Al2GaO6Sc [R3] by MACE-MPA-0 (machine-learned potential) → bulk modulus 200 GPa
AlO3Y [R-3c] by r²SCAN (remark: doubtful: it includes the strain energy of another functional's geometry) → energy relative to the Imma structure 1.16 meV/atom
alpha-N4Si3 by GGA-PBEsol → energy of formation -1.17 eV per atom [expt.: formation enthalpy = -1.227 eV/atom (α)]
Al6Cu3IrRu4 [Amm2], applied [001]–[010] shear of +1.5% by r²SCAN → density of states within about 0.4 eV of the Fermi level 0.451 states/eV per atom, energy relative to the unstrained cell 0.566 meV/atom, shear stress 0.918 GPa
2H-SiC [P63mc], +1.5% biaxial strain in the (0001) plane by non-SCC DFTB (tight binding) → volume 10.9 Å³ per atom [expt.: unstrained SiC (P63mc): volume = 10.34 Å³/atom (diffraction)]
Se2V [P-3m1] by WC → density of states within about 0.4 eV of the Fermi level 0.662 states/eV per atom, largest spin moment on one atom 0.204 μB
In4GaP2As3 [R3m] by PET-MAD-S 1.6 (machine-learned potential) → lowest optical phonon at the zone centre (negative if imaginary) 34.10 cm⁻¹
Ge2HfO8Ti [C2/m] by GW (G0W0 from PBE) → theoretical smallest direct gap 3.127 eV
cubic perovskite O3SnSr, uniaxial ε_[111] = +2%, ε⊥ = 0 by rigid-ion Morse (force field) → energy relative to the unstrained cell 4.457 meV/atom, uniaxial stress, positive in tension 5.214 GPa
CCaN2 [R-3m] by DFT-LDA → mean electron mass 0.58 electron masses
Sn2PbSi5 [Cmm2] by r²SCAN → density of states within about 0.2 eV of the Fermi level 0.050 states/eV per atom
GaN3Y2 [P3m1], in the unit cell of In2GaN3 by GGA-PBEsol → mean distance to the nearest neighbour 2.042 Å, mean distance from the Y site to its 4 nearest neighbours 2.150 Å
Pt2CoNi [I-4m2] by revPBE → net moment 0.81 μB per atom
BaCaOSe [P4/mmm], pressure: 4.5 GPa by GLLB-SC → mean electron mass 0.41 electron masses
cubic O3Y2 [Ia-3] by MACE-MPA-0 (machine-learned potential) → volume 15.3 Å³ per atom [expt.: volume = 14.91 Å³/atom (diffraction)]
cubic MgO6Pb2Te, -0.75% biaxial strain parallel to (001) by B3LYP (remark: doubtful: the step to a band edge, which was taken from another method's bands, may not hold here) → theoretical smallest direct gap 4.631 eV
Sb2TaW [P-6m2] by MACE-MPA-0 (machine-learned potential) → volume 20.3 Å³ per atom
LiCuIn2Te4 [I-4] by GGA-PBEsol → lattice constant a 6.254 Å, lattice constant c 12.61 Å, density 5.460 g/cm³, mean distance to the nearest neighbour 2.638 Å, shortest distance from Te to its first shell of neighbours 2.557 Å, longest distance from Te to its first shell of neighbours 2.813 Å
As2Au2Sr [P4/nmm] by GGA-PBE (remark: doubtful: it includes the strain energy of another functional's geometry) → energy of formation -0.49 eV per atom
AgAuSn8 [C222], -0.75% biaxial strain parallel to (001) by GGA-PBEsol → lattice constant a 6.457 Å, lattice constant b 11.60 Å, lattice constant c 6.612 Å, density 8.414 g/cm³, mean distance to the nearest neighbour 2.858 Å, shortest distance from Ag to its first shell of neighbours 2.861 Å
HgCdSeTe [Pmm2] by GGA-PBEsol → volume 31.5 Å³ per atom
ordered MoTe1.5S0.5, two-dimensional (2D) nanosheet, biaxial strain ε∥ = +4.8% by r²SCAN → theoretical smallest direct gap 0.806 eV
InN3ScY [I4mm], +1% biaxial strain parallel to (100) by WC → hole mass (harmonic mean over directions) 0.361 m_e
ordered AlSe0.5S0.5, two-dimensional (2D) nanosheet by HSE → theoretical band gap 2.87 eV
SnGeO4 [P2/c] by SCAN (remark: doubtful) → hole mass (harmonic mean over directions) 2.748 m_e
ordered Cd0.5Zn0.5S [R3m], -3% biaxial strain parallel to (0001) by mBJ → theoretical band gap 2.72 eV
Al2BaO6Zr [R32] by r²SCAN (remark: doubtful: it includes the strain energy of another functional's geometry) → energy of formation -3.20 eV per atom
MnFe2Pd3Ni6 [Pmm2], +2.4% biaxial strain in the (001) plane by vdW-DF-C09 → net moment 1.19 μB per atom
SbSc3Se3Te3 [Pm] by DFT-LDA → energy of formation -1.12 eV per atom
YNbCS [R3m], at 1.5 GPa by GGA-PBEsol → density of states within about 0.2 eV of the Fermi level 0.273 states/eV per atom, mean Fermi velocity 3.501 10⁵ m/s
Fe5Co3Pt2 [P4/mmm] by MACE-MPA-0 (machine-learned potential) → elastic constant C44 119.7 GPa, Poisson's ratio (Hill average) 0.317, longitudinal speed of sound in a polycrystal 5.301 km/s, transverse speed of sound in a polycrystal 2.745 km/s, elastic Debye temperature 392.6 K
IrPt6Rh [P-6m2] by r²SCAN → volume 15.1 Å³ per atom